First-principles data

CuSrBaO2Te (P4/mmm, No. 123), superlattice period 2 + 2 | MACE-MPA-0 (machine-learned potential) | Hill shear modulus: 32.46 GPa | isotropic Young's modulus in the Voigt–Reuss–Hill (VRH) scheme: 82.35 GPa | elastic modulus C11: 121.0 GPa | elastic modulus C12: 58.45 GPa | elastic modulus C13: 28.35 GPa | elastic modulus C33: 82.03 GPa
rutile TiO2 | PBE | Hill shear modulus: 108.5 GPa | isotropic Young's modulus in the Voigt–Reuss–Hill (VRH) scheme: 277.7 GPa | elastic modulus C11: 259.5 GPa | elastic modulus C12: 172.4 GPa | elastic modulus C13: 149.7 GPa | elastic modulus C33: 472.9 GPa; vs measured: shear modulus = 110 GPa (rutile, 298 K), Young's modulus = 283 GPa (rutile, ceramic), C11 = 271.4 GPa (rutile, single crystal, 298 K, adiabatic), C12 = 180 GPa (rutile, single crystal), C13 = 149 GPa (rutile, single crystal, 293 K), C33 = 484 GPa (single crystal, 300 K)
Cu2Li4GeSb (P-4m2, No. 115), superlattice period 1 + 1 | MACE-MPA-0 (machine-learned potential) | Hill shear modulus: 38.81 GPa | isotropic Young's modulus in the Voigt–Reuss–Hill (VRH) scheme: 95.01 GPa | Poisson's ratio νH in the Hill approximation: 0.224 | aggregate compressional wave velocity VP: 4.686 km s⁻¹ | vt (polycrystal): 2.795 km s⁻¹ | Debye temperature from elastic wave velocities: 376.9 K
ordered BaSn0.5Ge0.5O3 (P4/mmm, No. 123), superlattice period 1 + 1 | rigid-ion Morse (force field) | Hill shear modulus: 96.54 GPa | isotropic Young's modulus in the Voigt–Reuss–Hill (VRH) scheme: 242.8 GPa
SnTiSi2Ge4 (P-42m, No. 111), superlattice period 1 + 1 | PET-MAD-S 1.6 (machine-learned potential) | Hill shear modulus: 21.85 GPa | isotropic Young's modulus in the Voigt–Reuss–Hill (VRH) scheme: 59.07 GPa
ScNbRuFe (P4mm) | SevenNet-l3i5 (machine-learned potential) | Hill shear modulus: 36.68 GPa | isotropic Young's modulus in the Voigt–Reuss–Hill (VRH) scheme: 101.7 GPa | elastic modulus C11: 242.5 GPa | elastic modulus C12: 141.4 GPa | elastic modulus C13: 124.8 GPa | elastic modulus C33: 147.3 GPa
Mo2TaTi (C2/m, No. 12) | MACE-MPA-0 (machine-learned potential) | Hill shear modulus: 68.14 GPa | isotropic Young's modulus in the Voigt–Reuss–Hill (VRH) scheme: 184.8 GPa | maximum phonon frequency at Γ (simulation cell): 229.6 1/cm
ordered Cd0.25Hg0.25Zn0.5S0.5Se0.5 (P3m1, No. 156), superlattice period 1 + 1 | PET-OMAD-S (machine-learned potential) | Hill shear modulus: 20.62 GPa | isotropic Young's modulus in the Voigt–Reuss–Hill (VRH) scheme: 55.54 GPa | elastic modulus C11: 86.71 GPa | elastic modulus C12: 47.76 GPa | elastic modulus C13: 41.54 GPa | elastic modulus C33: 109.3 GPa
ordered Cd0.75Hg0.25Se0.5Te0.5 (P3m1, No. 156) | LDA (remark: doubtful) | Hill shear modulus: 12.93 GPa | isotropic Young's modulus in the Voigt–Reuss–Hill (VRH) scheme: 35.69 GPa | elastic modulus C11: 66.20 GPa | elastic modulus C12: 45.81 GPa | elastic modulus C13: 34.90 GPa | elastic modulus C33: 82.21 GPa
Mg3Sb2As2P2 (P-42m, No. 111), superlattice period 2 + 2 | PET-OMAD-S (machine-learned potential) | Hill shear modulus: 5.57 GPa | isotropic Young's modulus in the Voigt–Reuss–Hill (VRH) scheme: 16.11 GPa | Poisson's ratio νH in the Hill approximation: 0.446 | aggregate compressional wave velocity VP: 3.918 km s⁻¹ | vt (polycrystal): 1.226 km s⁻¹ | Debye temperature from elastic wave velocities: 139.8 K
ordered Mg0.25Zn0.25Cd0.5O (Cm, No. 8), superlattice period 1 + 1 | MACE-MPA-0 (machine-learned potential) | Hill shear modulus: 26.56 GPa | isotropic Young's modulus in the Voigt–Reuss–Hill (VRH) scheme: 73.17 GPa | maximum phonon frequency at Γ (simulation cell): 508.0 1/cm | Poisson's ratio νH in the Hill approximation: 0.378 | aggregate compressional wave velocity VP: 4.986 km s⁻¹ | vt (polycrystal): 2.211 km s⁻¹
Ga4InAlP6 (P3m1, No. 156), superlattice period 1 + 1 | GFN1-xTB (tight binding) | Hill shear modulus: 36.94 GPa | isotropic Young's modulus in the Voigt–Reuss–Hill (VRH) scheme: 94.42 GPa | elastic modulus C11: 124.6 GPa | elastic modulus C12: 45.61 GPa | elastic modulus C13: 39.46 GPa | elastic modulus C33: 139.4 GPa
Cd3HgSeSTe2 (P3m1), 1 + 1 superlattice | Stillinger-Weber (force field) | Hill shear modulus: 22.93 GPa | isotropic Young's modulus in the Voigt–Reuss–Hill (VRH) scheme: 59.29 GPa | elastic modulus C11: 77.30 GPa | elastic modulus C12: 32.22 GPa | elastic modulus C13: 30.88 GPa | elastic modulus C33: 87.50 GPa
ordered Al0.5Ga0.5As0.5Sb0.5 (Pm, No. 6), superlattice period 1 + 1 | PET-OMat-S (machine-learned potential) | Hill shear modulus: 32.02 GPa | isotropic Young's modulus in the Voigt–Reuss–Hill (VRH) scheme: 80.04 GPa
Sn4Cu2AuPd (P2/m, No. 10), superlattice period 1 + 1 | PET-MAD-S 1.6 (machine-learned potential) | Hill shear modulus: 25.14 GPa | isotropic Young's modulus in the Voigt–Reuss–Hill (VRH) scheme: 68.47 GPa | maximum phonon frequency at Γ (simulation cell): 230.5 1/cm
Si | SevenNet-0 (machine-learned potential) | Hill shear modulus: 51.12 GPa | isotropic Young's modulus in the Voigt–Reuss–Hill (VRH) scheme: 130.7 GPa | elastic modulus C11: 154.7 GPa | elastic modulus C12: 69.78 GPa | elastic modulus C44: 57.89 GPa; vs measured: shear modulus = 63.7 GPa (diamond cubic, 300 K, square root of c44(c11-c12)/2 from single-crystal constants), Young's modulus = 169 GPa (diamond, 298 K, in the (111) plane), C11 = 167 GPa, C12 = 64 GPa (single crystal, 300 K), C44 = 79.6 GPa (cubic, single crystal, 298 K)